HSE06 gives the (110) surface of In2NAs (space group Pmc21) (13.5 Å film) a calculated lowest direct bandgap of 0.916 eV. HSE06 gives a (100) slab of CaHOF (space group No. 31) (slab thickness = 8.8 Å) a calculated lowest direct bandgap of 5.515 eV. r2SCAN+D3(BJ)-ATM gives Ba4N2HBr (space group R-3m) a calculated lowest direct bandgap of 1.393 eV. HSE06 predicts that a (010) slab of InAlBP₃ (space group No. 44) (slab thickness = 7.4 Å) has a calculated lowest direct bandgap of 1.234 eV. HSE06+D3 gives a two-dimensional (2D) nanosheet of PtSSe (space group No. 8) (layer count 2) a calculated lowest direct bandgap of 1.504 eV. HSEsol gives a slab model of the (110) surface of dialuminum triselenide (about 7 Å thick, with tellurium in place of the outermost selenium) a calculated lowest direct bandgap of 2.567 eV. HISS gives Ba₂BiNbO₆ (space group No. 12) a calculated lowest direct bandgap of 3.668 eV. Experimentally, Ba2BiNbO6 (double perovskite, R-3) has a smallest direct gap of 3.24 eV (film, UV-vis transmission and reflection). HSE06@PBE predicts that a (112̄0) slab of ordered Al₀.₅Ga₀.₅N (space group No. 156) (slab thickness = 4.7 Å) has a calculated lowest direct bandgap of 2.792 eV. TPSS predicts that MgS2 (space group Pa-3) has a calculated lowest direct bandgap of 2.880 eV. LDA gives a (112̄0) slab of AuCuF₆ (space group No. 148) (slab thickness = 10.6 Å) (remark: doubtful: the gap is so narrow that the bands may be crossed or inverted) a calculated lowest direct bandgap of 0.121 eV. HSE12s gives a (110) slab of SrCaSi (space group No. 216) (slab thickness = 10.4 Å) a calculated lowest direct bandgap of 0.848 eV. HSE06 gives a (100) slab of Cd₂ZnTe₃ (space group No. 5) (slab thickness = 13.5 Å) a calculated lowest direct bandgap of 2.113 eV. HSE06 predicts that the (010) surface of In3Al2N3P2 (space group Cm) (7.2 Å film) has a calculated lowest direct bandgap of 2.056 eV. LDA gives a (110) slab of K₂NaIrH₆ (space group No. 225) (slab thickness = 8.5 Å) a calculated lowest direct bandgap of 1.753 eV. HSE06@PBE predicts that a (001) slab of Ba₂HfO₄ (space group No. 139) (slab thickness = 13.3 Å) (remark: doubtful: the cell, or its vacuum, may be too small for this result) has a calculated lowest direct bandgap of 4.214 eV. PBEsol predicts that the (100) surface of SrCl4 (space group P-1) (5.1 Å film) has a calculated lowest direct bandgap of 2.713 eV. N12 gives a (112̄0) slab of Mg₂CdHgSe₄ (space group No. 156) (slab thickness = 10.7 Å) a calculated lowest direct bandgap of 1.414 eV. HSE06 predicts that a (001) slab of BaH₄O₂Br₂ (space group No. 15) (slab thickness = 11.4 Å) has a calculated lowest direct bandgap of 5.579 eV. HISS predicts that a (010) slab of potassium hexafluoroarsenate(V) (space group No. 12) (slab thickness = 15.4 Å) has a calculated lowest direct bandgap of 9.568 eV. HSEsol predicts that Na2ZrCl6 (space group R-3) has a calculated lowest direct bandgap of 4.892 eV and a reciprocal of the direction-averaged inverse hole effective mass of 1.183 m₀. TASK gives a two-dimensional (2D) nanosheet of Sc₂BiSbTe₆ (space group No. 8) (layer count 2) a calculated lowest direct bandgap of 1.414 eV. mBEEF predicts that CdPbO3 (space group R-3) has a calculated lowest direct bandgap of 0.410 eV. sX-LDA predicts that a (010) slab of Pb₄SSeTe₂ (space group No. 8) (slab thickness = 11.0 Å) has a calculated lowest direct bandgap of 0.889 eV. r²SCAN predicts that the (10-10) surface of Fr3OI (space group P63/mmc) (14.1 Å film) has a calculated lowest direct bandgap of 1.782 eV. HSE06 gives the (11-20) surface of Li2YO6I (space group R-3) (5.1 Å film) a calculated lowest direct bandgap of 3.249 eV. sX-LDA gives a (100) slab of ordered CdS₀.₄Se₀.₆ (space group No. 5) (slab thickness = 18.9 Å) a calculated lowest direct bandgap of 1.167 eV. HSEsol predicts that a (101̄0) slab of ordered Sn₀.₅Ge₀.₅ (space group No. 194) (11.2 Å thick hydrogen-passivated film) has a calculated lowest direct bandgap of 0.935 eV. r²SCAN predicts that a (010) slab of BaPbHgO₂Br₂ (space group No. 8) (slab thickness = 10.3 Å) has a calculated lowest direct bandgap of 3.240 eV. HISS predicts that a (110) slab of SrWGaO₅ (space group No. 15) (slab thickness = 10.3 Å) (remark: doubtful) has a calculated lowest direct bandgap of 0.305 eV. BEEF-vdW predicts that B2NP (space group P-4m2) has a calculated lowest direct bandgap of 1.519 eV. HSE06 gives a (100) slab of CaAl₂Te₄ (space group No. 97) (slab thickness = 8.0 Å) a calculated lowest direct bandgap of 2.790 eV. HISS gives a slab model of the (112̄0) surface of Y₂PtAs₂ (around 8 Å in thickness, indices relative to the ordered structure's axes) a calculated lowest direct bandgap of 0.524 eV.